{"formula": "TaTe4", "sg": "P4/mcc", "xc": "PET-MAD-S 1.6 (machine-learned potential)", "cell volume per atom [A^3/atom]": 30.3, "lab value": "TaTe4 (P4cc): volume = 28.89 Å³/atom (diffraction)"}
{"formula": "AgCuAs2S2", "sg": "Pmn21", "case": "neutral Ag vacancy, 24-atom cell, from the pure elements", "xc": "GGA-PBEsol", "remark": "doubtful: it includes the strain energy of another functional's geometry", "formation energy [eV]": 0.33}
{"formula": "rutile-type silica(110) surface", "case": "slab thickness = 11.9 Å", "xc": "HSE06@PBE", "calculated energy gap [eV]": 5.83, "lab value": "bulk SiO2 (P42/mnm): optical gap = 8.75 eV (single crystal, 290 K, optical absorption threshold)"}
{"formula": "Fe₂CoNi", "sg": "Pmmm", "xc": "PET-OMat-S (machine-learned potential)", "cell volume per atom [A^3/atom]": 11.3}
{"formula": "RuIr(110) surface", "sg": "P4/mmm", "case": "slab thickness = 3.8 Å", "xc": "GGA-PBE", "DOS near EF (about ±0.2 eV) [states/eV per atom]": 1.901}
{"formula": "CdS", "sg": "Imm2", "case": "As substituting for S, under +0.75% of biaxial strain in the (110) plane, 25% As", "xc": "GGA-PBEsol", "a-axis length [Å]": 4.163, "b [Å]": 4.155, "lattice constant c [Å]": 5.877, "average distance from the impurity site to the 4 nearest atoms [Å]": 2.581, "relative change in mean atomic volume [%]": 1.657}
{"formula": "orthorhombic NiGe", "sg": "Pnma", "case": "(001) surface, 5.7 Å film", "xc": "BLYP", "remark": "doubtful: it includes the strain energy of another functional's geometry", "γ_surf [J m⁻²]": 0.97}
{"formula": "ordered Cd₀.₂₅Zn₀.₇₅S", "case": "(112̄0)-oriented slab, approximately 8 Å thick, indexed in the ordered unit cell, with Te on the outermost S sites", "xc": "HSE06@PBE", "calculated Eg^dir [eV]": 3.198}
{"formula": "Mo₃ReS₈", "sg": "Pmm2", "case": "neutral S vacancy (site 4 of 4), 24-atom supercell, referenced to the pure elements", "xc": "rev-vdW-DF2", "formation energy [eV]": 1.95}
{"formula": "titanium dioxide", "sg": "P3₂21", "xc": "PET-OMAD-S (machine-learned potential)", "cell volume per atom [A^3/atom]": 19.6, "lab value": "TiO2 (P42/mnm): volume = 10.38 Å³/atom (diffraction)"}
{"formula": "PbSnSSe", "sg": "R3m", "xc": "LDA", "cell volume per atom [A^3/atom]": 25.0}
{"formula": "MgZnSSe", "sg": "P3m1", "xc": "revPBE+D3(BJ)", "calculated energy gap [eV]": 1.78}
{"formula": "Ti4NbAl2C3", "sg": "R3m", "case": "B substituting for C (site 1 of 3), 1 in 12", "xc": "GGA-PBEsol", "DOS near EF (about ±0.4 eV) [states/eV per atom]": 0.347}
{"formula": "Hf₂ZrS₃Se₃", "sg": "Cm", "xc": "PET-OMAD-S+D3(BJ) (machine-learned potential)", "formation energy from the elements [eV atom⁻¹]": -1.51}
{"formula": "HfVO4", "sg": "Pmn21", "case": "Sb substituting for V, 1 in 4", "xc": "PBE+U", "total magnetic moment per cell [Bohr magnetons]": 4, "largest local spin magnetic moment μ_spin [Bohr magnetons]": 1.530}
{"formula": "ordered HgS₀.₅Se₀.₅", "sg": "P3m1", "case": "neutral Se antisite on the S site, 36-atom supercell, referenced to the pure elements", "xc": "GGA-PBE", "formation energy [eV]": -0.17}